DFT results

We ran rev-vdW-DF2 on trigonal SnAs4Se7 (space group P-3m1) and found that its formation energy is -0.2 eV per atom.

We ran r²SCAN on orthorhombic HfNb2P (hafnium niobium phosphide) (space group Cmcm) (at p = 20 GPa) and found that its density of states within about 0.2 eV of the Fermi level is 0.416 states/eV per atom.

We ran r²SCAN on hexagonal Zr3PtPdNiAl3 (space group P-62m) and found that its volume is 17 Å³ per atom.

When trigonal Sb7AlN4P4 (space group P3m1) is calculated with PET-OMat-S (machine-learned potential), the volume is 26 Å³ per atom.

We ran PBEsol on orthorhombic intermetallic Zn2GaMg (space group Pmma) ([001] axis strained uniaxially by +1%) and found that its volume is 16 Å³ per atom.

When cubic intermetallic Sc3FeIn (space group Pm-3m) is calculated with PBEsol+SOC, the density of states within about 0.2 eV of the Fermi level is 0.852 states/eV per atom.

We ran HSE06 on AgCuCl6 (space group R-3) (remark: doubtful) and found that its calculated band gap is 0.3 eV.

When monoclinic MgAl2Se2S2 (space group C2) is calculated with HSE06, the calculated band gap is 3.6 eV.

We ran HISS on rhombohedral Mn2Cr3AlS8 (manganese chromium aluminum sulfide) (space group R-3m) and found that its net magnetic moment is 0.1 μB per atom.

We ran PBEsol on tetragonal intermetallic Ta5WCr4 (space group P4/mmm) and found that its bulk modulus is 240 GPa.

When monoclinic NpSi (neptunium silicide) (space group P21/m) (+3% biaxial strain parallel to (100)) is calculated with PBEsol (remark: doubtful: this method may have relaxed the cell to another structure than the given one), the volume is 19 Å³ per atom. In experiments on unstrained NpSi (Pnma), the volume is 21.18 Å³/atom (diffraction).

We ran r²SCAN on tetragonal RbTl2TaSe4 (rubidium thallium tantalum selenide) (space group I-42m) and found that its hole mass (harmonic mean over directions) is 0.628 m_e, its shear modulus (Hill average) is 5.79 GPa, its Young's modulus (Hill average) is 15.79 GPa, its elastic constant C11 is 49.88 GPa and its elastic constant C12 is 8.03 GPa.

We ran r²SCAN+rVV10 on tetragonal intermetallic Rh4NiAl5 (space group P4/mmm) and found that its density of states within about 0.2 eV of the Fermi level is 0.342 states/eV per atom.

When GaAlTe2 (space group I4/mcm) is calculated with LMBJ, the mean electron effective mass is 0.53 electron masses.

We ran PBEsol on Mg6STe5 (space group P3m1) and found that its mean electron effective mass is 0.24 electron masses.

When tetragonal ScIrNiGe2 (scandium iridium nickel germanide) (space group I-4m2) is calculated with OFR2, the density of states within about 0.2 eV of the Fermi level is 0.681 states/eV per atom.

We ran TM on V5Ir (space group Cmmm) (+3% biaxial strain in the (100) plane) and found that its density of states within about 0.2 eV of the Fermi level is 0.870 states/eV per atom.

When trigonal Sn9Si2C (space group P3m1) is calculated with MACE-MPA-0 (machine-learned potential), the lowest optical phonon at the zone centre (negative if imaginary) is 22.05 cm⁻¹.

When rhombohedral BAl3PSb3 (space group R3m) is calculated with r²SCAN, the formation energy is 0.1 eV per atom.

When rhombohedral GeSb2Se2Te2 (space group R-3m) is calculated with r²SCAN, the volume is 27 Å³ per atom.

We ran HSE06 on TiRh (space group P4/mmm) (-1% biaxial strain in the (001) plane) and found that its calculated band gap is 0.0 eV. Measurements on unstrained TiRh (phase not stated) find a band gap of 0 eV (a metal, no gap).

When trigonal WTiSiC3 (space group P3m1) is calculated with LAK, the density of states within about 0.2 eV of the Fermi level is 0.359 states/eV per atom.

We ran r²SCAN on tetragonal BaSrZrTaO6 (space group P4/nmm) and found that its lattice constant a is 5.823 Å, its lattice constant c is 8.241 Å, its density is 7.049 g/cm³, its mean distance to the nearest neighbour is 2.192 Å, its shortest distance from Ba to its first shell of neighbours is 2.912 Å and its longest distance from Ba to its first shell of neighbours is 2.952 Å.

We ran PBEsol+D3 on K3Cl2Br (space group P-3m1) and found that its mean electron effective mass is 0.42 electron masses.

When MnFeCo3PtNi2 (space group P2/m) (+3.6% biaxial strain in the (001) plane) is calculated with PET-OMat-S (machine-learned potential), the energy relative to the unstrained cell is 30.59 meV/atom and the mean in-plane stress, positive in tension is 10.87 GPa.

We ran LDA on orthorhombic C2H6Br5SeTa (space group Cmc21) (at p = 1 GPa) and found that its calculated band gap is 1.8 eV.

When monoclinic Mg5CoS6 (magnesium cobalt sulfide) (space group C2/m) is calculated with optB88-vdW+SOC, the calculated band gap is 0.0 eV.

We ran optB88-vdW on hexagonal Zr5Sb4 (zirconium antimonide) (space group P63/mcm) and found that its density of states within about 0.4 eV of the Fermi level is 0.609 states/eV per atom.

We ran r²SCAN+D3(BJ) on monoclinic nickel gallium sulfide (space group C2/m) (-1.5% biaxial strain parallel to (001)) and found that its largest spin moment on one atom is 1.331 μB.

When C4H7BrINTe2 (space group Cc) (at 3 GPa) is calculated with LDA, the calculated band gap is 1.4 eV.

We ran revTPSS on wilkmanite (trinickel tetraselenide) and found that its density of states within about 0.2 eV of the Fermi level is 0.572 states/eV per atom.

When tetragonal Mn2Hf2CSi2 (space group I4/mmm) ((001)-layered antiferromagnetic order) is calculated with LDA, the net magnetic moment is 0.0 μB per atom.